Simulation summary

crystal & space group & experimental value & theory & remark & highest Γ-point phonon frequency [cm⁻¹] \\
\hline
Y$_2$O$_3$ & No. 167 & Y2O3 (Ia-3): highest zone-centre phonon = 592 cm⁻¹ (powder, Raman) & PBE & without LO-TO splitting & 565 \\